Calculations on a Rb-for-K substitution in potassium telluride (K₂Te₃) (Pnma) (1 out of 24) with HSE06 yield a theoretical widest gap near the Fermi level of 1.355 eV and a theoretical gap between filled and empty levels of 1.355 eV.
As measured, MgTa2O6 (P42/mnm) has an optical gap of 4.28 eV (at an unstated temperature, from the absorption edge in transmission, on a single crystal). With optB88-vdW, we obtain for a Bi-for-Mg substitution in trirutile-type MgTa₂O₆ (1 out of 4) a theoretical widest gap near the Fermi level of 2.312 eV and a theoretical gap between filled and empty levels of 0.000 eV.
Calculations on a neutral vacancy on the Ga sublattice (site 4 of 6) in Ga₆NPAs₄ (Cm) (36 atoms per supercell) with HSE06 yield a theoretical widest gap near the Fermi level of 0.752 eV and a theoretical gap between filled and empty levels of 0.000 eV.
Calculations on potassium strontium indium bromide (KSr₂InBr₆) (R3) with HSE06 yield a theoretical widest gap near the Fermi level of 4.454 eV and a theoretical gap between filled and empty levels of 4.454 eV.